crystal & space group & system & method & remark & result & measured \\
\hline
NaCuS & P4/nmm & +1% biaxial strain in the (001) plane & r2SCAN meta-GGA & - & directionally averaged hole effective mass (harmonic mean) 0.548 m_0; E$_{strained}$ − E$_{unstrained}$ 0.910 meV per atom; half-trace of the in-plane stress tensor (compression negative) 0.940 GPa & - \\
KLaNbRuO$_6$ & F$\bar{4}$3m, no. 216 & - & vdW-DF-cx & - & calculated electronic band gap 0.00 eV & - \\
W$_2$SSe$_3$ & P$\bar{3}$m1, no. 164 & - & DFT-LDA & doubtful: it includes the strain energy of another functional's geometry & energy relative to the ordered P3m1 structure 1.140 meV per atom & - \\
HfSnS$_4$ & P3m1, no. 156 & +2% biaxial strain parallel to (0001) & GW (G0W0 from LDA) & - & calculated min. direct gap 2.571 eV & - \\
CuGa$_2$SiN$_4$ & P$\bar{6}$m2, no. 187 & - & DFT (PBEsol) & - & volume 10.3 Å³ per atom & - \\
InGaP$_2$ & Pmn2$_1$, no. 31 & - & MACE-MPA-0+D3(BJ) (machine-learned potential) & - & volume 23.0 Å³ per atom & - \\
alpha-LiGaO$_2$ & - & - & DFT (PBE) & - & formation enthalpy -1.94 eV/atom & - \\
Mn$_6$ZnAlC$_2$ & P4/mmm, no. 123 & - & DFT (PBE) & doubtful: it includes the strain energy of another functional's geometry & formation enthalpy -0.11 eV/atom & - \\
hexagonal MnNiGe & P6$_3$/mmc, no. 194 & -1.5% strain applied along the [1$\bar{1}$00] axis & MACE-MPA-0 (machine-learned potential) & - & volume 12.9 Å³ per atom & - \\
zincblende InSb & F$\bar{4}$3m, no. 216 & -1.5% biaxial strain parallel to (001) & HSE06 hybrid DFT & doubtful: the result may owe much to the strain of another method's geometry & calculated min. direct gap 0.156 eV & unstrained InSb (F-43m): band gap = 0.17 eV (298 K) \\
SnGe & P6$_3$/mmc, no. 194 & - & MS2 & - & calculated electronic band gap 0.00 eV & - \\
GeTiO$_4$ & P$\bar{4}$2$_1$m, no. 113 & - & DFT (PBEsol) & - & calculated min. direct gap 1.444 eV & - \\
K$_2$MgH$_4$ & I4/mmm, no. 139 & +3.6% biaxial strain in (001), no Poisson relaxation & PBE0@PBE & - & calculated min. direct gap 5.607 eV & - \\
nordenskiöldine (CaB$_2$SnO$_6$) & - & P = 12 GPa & optB88-vdW & - & calculated electronic band gap 4.41 eV & - \\
Sn$_2$HfGeSi$_2$N$_8$ & Cm, no. 8 & - & HSE06@PBE & - & calculated electronic band gap 2.23 eV & - \\
LaI3 & P63/m & - & DFT (PBE) & - & density 5.209 g/cm^3; avg. NN distance r$_{NN}$ 3.292 angstrom; a-axis lattice constant 9.118 angstrom; c-axis lattice parameter 4.602 angstrom; mean bond length between the I site and its 11 nearest neighbours 3.831 angstrom & LaI3 (orthorhombic, Cmcm): density = 5.6 g/cm³ (298 K) \\
TiW & Cmmm, no. 65 & +3% strain along the [010] axis, no transverse cell relaxation & DFT (PBEsol) & - & wavenumber of the lowest-lying optical phonon at the Brillouin zone centre (negative if imaginary) 147.7 cm^-1 & - \\
HfVSe4 & P2/m & - & PBE+D3(BJ) & - & formation enthalpy -0.96 eV/atom & - \\
SnSi$_4$Ge$_5$ & I$\bar{4}$, no. 82 & - & GFN1-xTB (tight binding) & - & elastic stiffness constant C$_{13}$ 58.68 GPa; elastic stiffness constant C$_{33}$ 112.6 GPa; elastic stiffness constant C$_{44}$ 44.74 GPa; ν (Hill average) 0.294; empirical-model Hv 5.494 GPa; longitudinal acoustic velocity (polycrystalline average) 5.494 km/s & - \\
Cu$_2$InAlO$_4$ & P$\bar{3}$m1, no. 164 & - & DFT (PBE) & doubtful & directionally averaged hole effective mass (harmonic mean) 3.477 m_0 & - \\
Ge$_4$Se$_3$Te & Pm, no. 6 & - & PET-MAD-S 1.6 (machine-learned potential) & doubtful: it includes the strain energy of another functional's geometry & formation enthalpy -0.12 eV/atom & - \\
IrPdGe & P6$_3$/mmc, no. 194 & lattice parameters set to IrNiGe values & DFT (PBE) & - & calculated electronic band gap 0.00 eV & - \\
TaMoSe$_4$ & P$\bar{6}$m2, no. 187 & - & rev-vdW-DF2 & - & volume 21.3 Å³ per atom & - \\
CoPtNi$_2$Si$_4$ & Pm, no. 6 & +1.6% strain applied along the [100] axis & r2SCAN meta-GGA & - & density of states N(E) averaged over approximately E$_F$ ± 0.2 eV 0.264 states/eV per atom & - \\
TaVC & P3m1, no. 156 & - & DFT (PBEsol) & - & density of states N(E) averaged over approximately E$_F$ ± 0.2 eV 0.390 states/eV per atom; Fermi-surface average of v$_F$ 2.597 10⁵ m/s; polarization-averaged intraband plasma energy 2.583 eV; bare in-plane plasma frequency ω$_p$,ab 2.508 eV; ⟨ρλ⟩ (orientational average) 26.26 10⁻¹⁶ Ω m²; resistivity–mean free path product in the basal plane 27.82 10⁻¹⁶ Ω m² & - \\
fluorite ZrO$_2$ & - & - & GW (G0W0 from PBE) & - & calculated electronic band gap 4.67 eV & band gap = 5.8 eV (cubic fluorite, indirect) \\
chalcopyrite AgInSe2 & I-42d & - & DFT (PBEsol) & - & density 5.802 g/cm^3; avg. NN distance r$_{NN}$ 2.606 angstrom; a-axis lattice constant 6.061 angstrom; c-axis lattice parameter 11.86 angstrom; mean bond length between the Ag site and its 4 nearest neighbours 2.606 angstrom & density = 5.82 g/cm³ (chalcopyrite, 298 K), a = 6.09 Å (chalcopyrite, 300 K) \\
Mn$_3$Zn$_2$Al & P4/mmm, no. 123 & - & DFT (PBE) & - & formation enthalpy -0.06 eV/atom & - \\
K2CaC2O6 & R-3m & - & DFT (PBEsol) & - & a-axis lattice constant 5.377 angstrom; c-axis lattice parameter 18.00 angstrom; density 2.635 g/cm^3; avg. NN distance r$_{NN}$ 1.665 angstrom; shortest center-to-vertex distance in the O coordination polyhedron 1.296 angstrom; longest O bond length in the first coordination shell 1.296 angstrom & a = 5.38, c = 18.12 Å (bütschliite), density = 2.61 g/cm³ (bütschliite, X-ray density) \\
fluorite CdF2 & Fm-3m & - & SevenNet-0 (machine-learned potential) & - & volume 13.7 Å³ per atom & volume = 13.03 Å³/atom (diffraction) \\
Co$_4$AgCu$_3$ & I4/mmm, no. 139 & +2.4% strain applied along the [001] axis & DFT (PBE) & - & a-axis lattice constant 3.526 angstrom; c-axis lattice parameter 15.85 angstrom; density 9.008 g/cm^3; avg. NN distance r$_{NN}$ 2.493 angstrom; shortest center-to-vertex distance in the Cu coordination polyhedron 2.493 angstrom; longest Cu bond length in the first coordination shell 2.720 angstrom & - \\
TaMoS$_2$Te$_2$ & P3m1, no. 156 & P = 3 GPa & rev-vdW-DF2 & - & volume 20.9 Å³ per atom & - \\